First-principles data

## C3H9ClSi [P21/m]
HSE06+D3 results
volume: 11.2 Å^3/atom
experimental value: volume = 11.72 Å³/atom (157 K, diffraction)

## NiAs-type AlAs [P63/mmc], +1% biaxial strain in the (0001) plane
GGA-PBEsol results
volume: 18.3 Å^3/atom
experimental value: unstrained AlAs (F-43m): volume = 22.67 Å³/atom (diffraction)

## Cu₂HgPbS₂Se₂ [Fmm2]
GGA-PBEsol results
volume: 23.3 Å^3/atom

## Cd4ZnHgSe5Te [Cm]
HSE results
volume: 29.1 Å^3/atom

## Zr₄N₅ [I4/m], +1.6% biaxial strain parallel to (001)
PET-OMAD-S (machine-learned potential) results
volume: 13.0 Å^3/atom

## Be₂Zn₂STe₃ [Pmm2], external pressure of 2 GPa
GGA-PBEsol results
volume: 22.0 Å^3/atom

## Y₆Ag₄AlGa [C2/m], +1.6% biaxial strain parallel to (010)
HSE results
volume: 24.4 Å^3/atom

## Ti₄Mn₃Fe [I4/mmm], ε_[001] = -0.8%, uniaxial
SevenNet-0 (machine-learned potential) results
volume: 13.2 Å^3/atom

## VPO₅ [C2/c]
PET-OMAD-S (machine-learned potential) results
volume: 11.5 Å^3/atom
experimental value: VPO5 (Pnma): volume = 11.87 Å³/atom (diffraction)

## VSi [P2₁3]
BEEF-vdW results
volume: 13.2 Å^3/atom

## SrPdTe [I4₁md]
GGA-PBEsol results
volume: 26.3 Å^3/atom

## MgLa₂HfO₆ [R-3]
HSE results
volume: 13.0 Å^3/atom

## FeCo6Pt7 [C2/m]
PET-OMat-S (machine-learned potential) results
volume: 13.5 Å^3/atom

## TaNb3AsP3 [Cm], -1.5% biaxial strain in the (001) plane
GGA-PBEsol results
volume: 15.6 Å^3/atom

## In₄NP₂As [Pmm2], Pmm2-ordered, unlike-pair fraction 29%
PET-OMat-S (machine-learned potential) results
volume: 24.1 Å^3/atom

## InTe [Fm-3m], ε_[110] = +1%, uniaxial
PET-MAD-S 1.6 (machine-learned potential) results
volume: 30.4 Å^3/atom
experimental value: unstrained InTe (Fm-3m): volume = 29.22 Å³/atom (diffraction)